DFT results

Task: estimate the PBE+D3(BJ) result for ZnSnO2 (I4mm).
Answer: volume 16 Å³ per atom

Task: estimate the GGA-PBEsol result for YLuSi2O7 (C2).
Answer: volume 13 Å³ per atom

Q: What does rev-vdW-DF2 give for Sn₄C₃Ge (P3m1, No. 156)?
A: The volume is 19 Å³ per atom.

When unstrained TiBaO3 (R3m) is measured, the volume is 12.83 Å³/atom (diffraction).
Task: estimate the rigid-ion Morse (force field) result for rhombohedral TiBaO₃ (-1.6% biaxial strain parallel to (10-10)) (remark: doubtful).
Answer: volume 13 Å³ per atom

Q: What does PBE+D3(BJ) give for AsGaSe₂Te (R3m, No. 160)?
A: The volume is 23 Å³ per atom.

Measurements on S (Fddd) find a volume of 25.76 Å³/atom (298 K, diffraction).
Q: What does GGA-PBE give for S (P3₁21, No. 152) (remark: doubtful: it relaxed to a cell whose proportions differ from the given one's by over 8%)?
A: The volume is 33 Å³ per atom.

Q: What does PET-OMat-S (machine-learned potential) give for AlTlPAs (P3m1, No. 156)?
A: The volume is 26 Å³ per atom.

Q: What does GGA-PBE give for GeSc₂Se₂Te₂ (Imm2, No. 44)?
A: The volume is 27 Å³ per atom.

Task: estimate the GGA-PBEsol result for SnInCu₂Au₂ (I4mm, No. 107).
Answer: volume 18 Å³ per atom

Q: What does GGA-PBEsol give for Sn₂CuAg₅ (Pm, No. 6) (under uniaxial strain of +1% in the [010] direction)?
A: The volume is 18 Å³ per atom.

When CdTe (F-43m) is measured, the volume is 34.01 Å³/atom (diffraction).
Task: estimate the Stillinger-Weber (force field) result for zinc-blende CdTe.
Answer: volume 34 Å³ per atom

Q: What does WC give for AlTa (P4/mmm, No. 123)?
A: The volume is 16 Å³ per atom.

Task: estimate the GGA-PBE result for spinel In2ZnO4 (Fd-3m).
Answer: volume 13 Å³ per atom

Q: What does GFN1-xTB (tight binding) give for Pb2Si6C7Ge (P3m1) (-3.6% biaxial strain in the (0001) plane)?
A: The volume is 13 Å³ per atom.

In experiments on Tb (P63/mmc), the volume is 32.13 Å³/atom (diffraction).
Q: What does GGA-PBEsol give for α-Tb?
A: The volume is 29 Å³ per atom.

As measured, HfO2 (P21/c) has a volume of 11.53 Å³/atom (diffraction).
Q: What does PET-OMat-S+D3(BJ) (machine-learned potential) give for t-HfO₂?
A: The volume is 11 Å³ per atom.

Measurements on unstrained SiC (P63mc) find a volume of 10.34 Å³/atom (diffraction).
Q: What does GFN1-xTB (tight binding) give for 2H-SiC (P6₃mc, No. 186) (-0.75% biaxial strain parallel to (10-10))?
A: The volume is 11 Å³ per atom.

Task: estimate the GGA-PBE result for TaNaN₂ (R-3m, No. 166).
Answer: volume 14 Å³ per atom

Q: What does GGA-PBEsol give for L12 PtCo₃ (P = 20 GPa)?
A: The volume is 11 Å³ per atom.

Measurements on Cu5Sr (P6/mmm) find a volume of 16.21 Å³/atom (diffraction).
Q: What does PET-OMAD-S (machine-learned potential) give for CaCu5-type Cu₅Sr (P6/mmm, No. 191)?
A: The volume is 15 Å³ per atom.

Task: estimate the vdW-DF-cx result for AlAgNCl (R3m, No. 160).
Answer: volume 20 Å³ per atom

Q: What does GGA-PBEsol give for ZnPtZr₄ (C2/m, No. 12)?
A: The volume is 20 Å³ per atom.

Task: estimate the PET-OMat-S (machine-learned potential) result for GaIn₃PAs₃ (Pmm2, No. 25) (under uniaxial strain of +0.75% in the [100] direction).
Answer: volume 27 Å³ per atom

Task: estimate the PBE+D3 result for SrIBr (P4/nmm, No. 129) (P = 1 GPa).
Answer: volume 37 Å³ per atom

Q: What does GGA-PBEsol give for Al₅Sn₂ (I4/mmm, No. 139)?
A: The volume is 19 Å³ per atom.

Task: estimate the GGA-PBE result for Sn₂PbBaO₆ (Amm2, No. 38) (+3% biaxial strain parallel to (001)).
Answer: volume 15 Å³ per atom

Task: estimate the GFN1-xTB (tight binding) result for Ru6Ir (P-3m1) (at 3 GPa).
Answer: volume 14 Å³ per atom

Task: estimate the EAM (force field) result for Al₅CuTaW (P4/mmm, No. 123).
Answer: volume 16 Å³ per atom

Measurements on unstrained HfGeO4 (I41/a) find a volume of 10.34 Å³/atom (diffraction).
Task: estimate the r²SCAN result for scheelite-type HfGeO₄ (under uniaxial strain of +0.75% in the [110] direction).
Answer: volume 10 Å³ per atom

Task: estimate the PET-MAD-S 1.6 (machine-learned potential) result for Al₃B₅Ge (Amm2, No. 38).
Answer: volume 10 Å³ per atom

Task: estimate the GGA-PBE result for TiSiO4 (P2).
Answer: volume 17 Å³ per atom

Q: What does PET-OMat-S (machine-learned potential) give for ordered Sn₀.₁₂₅Ge₀.₁₂₅Si₀.₇₅ (P-42m, No. 111) (under uniaxial strain of +2.25% in the [110] direction)?
A: The volume is 23 Å³ per atom.